Computed values

Pb2MgS2Se (P-3m1) by PET-OMAD-S (machine-learned potential) → average volume per atom 23.7 Å^3/atom
GaAlS3 (Cc), uniaxial strain ∥ [001]: +0.5% by PBEsol → average volume per atom 21.4 Å^3/atom
NbPt3S8 (P-3m1) by BEEF-vdW (remark: doubtful: it relaxed to a cell whose proportions differ from the given one's by over 8%) → average volume per atom 21.9 Å^3/atom
TiZn3 (P4/mmm) by SevenNet-0 (machine-learned potential) → average volume per atom 15.1 Å^3/atom [measured: TiZn3 (Pm-3m): volume = 15.20 Å³/atom (diffraction)]